At the DFT (PBE) level, Ba2ZrSnO6 in P4/mmm shows a density of 6.451 g/cm³, a mean distance to the nearest neighbour of 2.270 Å, a lattice constant a of 4.224 Å, a lattice constant c of 8.377 Å and a mean distance from the Sn site to its 6 nearest neighbours of 2.100 Å.
According to DFT (PBE), B2 NiTi in Pm-3m has a density of 6.490 g/cm³, a mean distance to the nearest neighbour of 2.607 Å, a lattice constant a of 3.010 Å and a mean distance from the Ti site to its 8 nearest neighbours of 2.607 Å. Experimentally, NiTi (Pm-3m) has a density of 6.45 g/cm³ (high-temperature phase, Nitinol, near-equiatomic) and a = 3.015 Å (B2, 298 K).
At the DFT (PBE) level, double perovskite YNaCs2Cl6 shows a density of 3.030 g/cm³, a mean distance to the nearest neighbour of 2.900 Å, a lattice constant a of 10.90 Å and a mean distance from the Y site to its 6 nearest neighbours of 2.640 Å. When YNaCs2Cl6 (Fm-3m) is measured, a = 10.732 Å (X-ray powder diffraction).
According to DFT (PBE), orthorhombic HfZrPb2O6 in Pmm2 has a density of 8.765 g/cm³, a mean distance to the nearest neighbour of 2.116 Å, a lattice constant a of 4.156 Å, a lattice constant b of 5.897 Å, a lattice constant c of 6.031 Å and a mean distance from the Hf site to its 6 nearest neighbours of 2.102 Å.
At the DFT (PBEsol) level, ilmenite-type SnTiO3 in R-3 shows a density of 4.670 g/cm³, a mean distance to the nearest neighbour of 1.960 Å, a lattice constant a of 5.076 Å, a lattice constant c of 20.51 Å and a mean distance from the Sn site to its 6 nearest neighbours of 2.793 Å. Experimentally, it has a = 5.075 Å (powder X-ray diffraction).
According to DFT-LDA, monoclinic Nb5Ta in P2/m has a density of 10.42 g/cm³, a mean distance to the nearest neighbour of 2.796 Å, a lattice constant a of 2.825 Å, a lattice constant b of 4.582 Å, a lattice constant c of 7.949 Å and a β of the conventional cell of 90.10 °.
According to DFT (PBEsol), Sb3AgSn in Cm has a density of 8.076 g/cm³, a mean distance to the nearest neighbour of 3.009 Å, a lattice constant a of 5.241 Å, a lattice constant b of 3.863 Å, a lattice constant c of 12.03 Å and a β of the conventional cell of 92.39 °.
At the DFT-LDA level, tetragonal NbLuBa2O6 in P4/mmm (33% unlike-species pairs, P4/mmm ordering) shows a density of 7.455 g/cm³ and a mean distance to the nearest neighbour of 2.177 Å.
At the DFT (PBEsol) level, tetragonal Ga2BiLuO6 in P4/mmm shows a density of 9.268 g/cm³, a mean distance to the nearest neighbour of 2.056 Å, a lattice constant a of 3.813 Å, a lattice constant c of 7.633 Å and a mean distance from the Ga site to its 6 nearest neighbours of 1.908 Å.
According to DFT-LDA, tetragonal ZrNbSr2S2O4 in I4/m has a density of 5.085 g/cm³, a mean distance to the nearest neighbour of 2.265 Å, a lattice constant a of 5.688 Å, a lattice constant c of 9.841 Å and a mean distance from the Nb site to its 4 nearest neighbours of 2.002 Å.
At the r2SCAN meta-GGA level, orthorhombic AlCuCoTa in Pmm2 shows a density of 10.12 g/cm³, a mean distance to the nearest neighbour of 2.429 Å, a lattice constant a of 2.716 Å, a lattice constant b of 3.885 Å, a lattice constant c of 5.136 Å and a mean distance from the Ta site to its 12 nearest neighbours of 2.716 Å.
At the DFT (PBEsol) level, trigonal ZnCdSe2 in P3m1 shows a density of 5.537 g/cm³, a mean distance to the nearest neighbour of 2.512 Å, a lattice constant a of 4.123 Å, a lattice constant c of 20.52 Å and a mean distance from the Se site to its 4 nearest neighbours of 2.541 Å.
At the DFT (PBEsol) level, trigonal AlGaN2 in P3m1 (17% unlike-species pairs, P3m1 ordering) shows a density of 4.744 g/cm³, a mean distance to the nearest neighbour of 1.912 Å, a lattice constant a of 3.147 Å and a lattice constant c of 15.27 Å.
At the DFT (PBEsol) level, rhombohedral PbC in R-3m shows a density of 8.730 g/cm³, a mean distance to the nearest neighbour of 1.894 Å, a lattice constant a of 3.576 Å, a lattice constant c of 22.60 Å and a mean distance from the Pb site to its 3 nearest neighbours of 2.480 Å.
At the PBE+D3(BJ) level, trigonal Ga4TeSeS2 in P3m1 shows a density of 4.660 g/cm³, a mean distance to the nearest neighbour of 2.449 Å, a lattice constant a of 3.775 Å, a lattice constant c of 31.73 Å and a mean distance from the Ga site to its 4 nearest neighbours of 2.468 Å.
At the DFT-LDA level, trigonal Co8Ta3Mo in P3m1 shows a density of 13.06 g/cm³, a mean distance to the nearest neighbour of 2.436 Å, a lattice constant a of 4.640 Å, a lattice constant c of 7.570 Å and a mean distance from the Mo site to its 16 nearest neighbours of 2.741 Å.
At the r2SCAN meta-GGA level, monoclinic Ni2Pt2SiGe3 in Pm shows a density of 10.73 g/cm³, a mean distance to the nearest neighbour of 2.380 Å, a lattice constant a of 5.400 Å, a lattice constant b of 3.569 Å, a lattice constant c of 6.050 Å and a β of the conventional cell of 90.08 °.
According to DFT (PBE), rhombohedral SnAl2BaO6 in R32 has a density of 5.870 g/cm³, a mean distance to the nearest neighbour of 2.012 Å, a lattice constant a of 5.410 Å, a lattice constant c of 13.60 Å and a mean distance from the Sn site to its 3 nearest neighbours of 2.063 Å.
At the DFT (PBEsol) level, orthorhombic TiWHfN3 in Imm2 shows a density of 12.22 g/cm³, a mean distance to the nearest neighbour of 2.133 Å, a lattice constant a of 3.045 Å, a lattice constant b of 4.333 Å, a lattice constant c of 9.312 Å and a mean distance from the W site to its 6 nearest neighbours of 2.191 Å.
At the DFT (PBEsol) level, tetragonal IrZrSr3O7 in I4mm shows a density of 6.578 g/cm³, a mean distance to the nearest neighbour of 2.137 Å, a lattice constant a of 4.018 Å, a lattice constant c of 20.58 Å and a mean distance from the Ir site to its 6 nearest neighbours of 2.008 Å.
At the DFT (PBEsol) level, tetragonal Hg2CaAs2 in I4/mmm shows a density of 7.917 g/cm³, a mean distance to the nearest neighbour of 2.713 Å, a lattice constant a of 4.020 Å, a lattice constant c of 15.34 Å and a mean distance from the Ca site to its 16 nearest neighbours of 3.630 Å.
At the DFT (PBE) level, Pt2Pd2GeSi3 in Pm shows a density of 10.10 g/cm³, a mean distance to the nearest neighbour of 2.451 Å, a lattice constant a of 5.692 Å, a lattice constant b of 3.582 Å, a lattice constant c of 6.128 Å and a β of the conventional cell of 90.07 °.
According to r2SCAN meta-GGA, orthorhombic BePbSSe in Pmm2 has a density of 5.561 g/cm³, a mean distance to the nearest neighbour of 2.376 Å, a lattice constant a of 3.772 Å, a lattice constant b of 3.976 Å, a lattice constant c of 6.515 Å and a mean distance from the Be site to its 4 nearest neighbours of 2.241 Å.
According to DFT (PBEsol), O3-FeNaO2 (remark: not the ground state) has a density of 4.384 g/cm³, a mean distance to the nearest neighbour of 2.126 Å, a lattice constant a of 3.005 Å, a lattice constant c of 16.11 Å and a mean distance from the Fe site to its 6 nearest neighbours of 2.050 Å. Measurements on FeNaO2 (R-3m) find a = 3.022, c = 16.074 Å (O3-type layered, powder, hexagonal setting, crystallographic value from earlier work). Measurements on FeNaO2 (phase not stated) find a density of 4.05 g/cm³.